DFT results

| Formula | Space group | Case | Functional | V/N [A^3/atom] | experiment |
|---|---|---|---|---|---|
| Tl2CdCl2 | I4/mmm | - | OFR2 | 34.0 | - |
| EuCo2P2 | I4/mmm | - | GGA-PBEsol | 14.0 | - |
| PtIrMoW | Pmmm | - | r²SCAN | 15.0 | - |
| CaBiSe3 | C2/m | - | GGA-PBEsol | 30.2 | - |
| InCsSe2 | C2/c | - | PET-MAD-S 1.6 (machine-learned potential) | 37.9 | - |
| SnAuPd2Ag2 | P1 | - | MS-B86bl | 16.8 | - |
| LuAgO | P4/nmm | - | r²SCAN | 17.4 | - |
| AlGaBeSe4 | I-4 | biaxially strained by +0.8% in the (001) plane | r²SCAN+D3(BJ) | 22.3 | - |
| TaNbPt10 | C2/m | - | r²SCAN | 15.6 | - |
| Be2SrPAs | I4mm | - | HSE | 17.5 | - |
| Nb2SrBa2O8 | R-3m | - | GGA-PBEsol | 16.6 | - |
| PtCo2Ni | P4/mmm | - | EAM (force field) | 11.7 | - |
| CuInS2 | P3m1 | - | PET-MAD-S 1.6 (machine-learned potential) | 19.2 | CuInS2 (I-42d): volume 21.22 Å³/atom (diffraction) |
| Li3ClI2 | Imm2 | - | PET-OMAD-S (machine-learned potential) | 27.3 | - |
| AgPd2W | P4/mmm | biaxially strained by -0.75% in the (001) plane | HSE | 15.4 | - |
| Cu2CdPbS2Se2 | C2 | - | PET-OMAD-S (machine-learned potential) | 23.1 | - |